Computed values

compound, space group, theory, formation enthalpy [eV/atom], experiment
Tl2Au4Se3, Pmmn, r2SCAN+rVV10, -0.24, -
K₂CoO₃, P-1, r2SCAN+U, -1.38, -
Cs2Mg(TeO3)2, R-3m, r2SCAN+rVV10, -1.77, -
NiFeSiO4, Imma, r2SCAN meta-GGA, -1.98, -
CuAu-type copper indium sulfide, -, HSE06 hybrid DFT, -0.64, "CuInS2 (I-42d): formation enthalpy -222 kJ/mol (give or take 0.034, from 902 to 1,110 K, by Knudsen-cell mass spectrometry)"
LaEuHf2N4, R-3m, r2SCAN meta-GGA, -1.77, -
antiperovskite Sc3InC, Pm-3m, DFT (PBE), -0.68, -
PbAuF₈, P-1, HSE06 hybrid DFT, -1.31, -
Ag₂Mn₃F₁₂, P-4m2, DFT (PBE), -2.04, -
GdAgAl₃, I4mm, r2SCAN meta-GGA, -0.40, -
Th₃Al₂, P4/mbm, r2SCAN meta-GGA, -0.25, -
rock-salt CaTe, Fm-3m, HSEsol, -1.86, "formation enthalpy -272.1 kJ/mol, or -1.41 eV/atom"
LuSiSe₃, R-3, r2SCAN+rVV10, -1.27, -
SrNi₅Ge₂P, Cmcm, r2SCAN meta-GGA, -0.53, -
RaBaTe₂, R-3m, HSEsol, -1.97, -
TmMg₅Ir₄, P4/m, r2SCAN meta-GGA, -0.48, -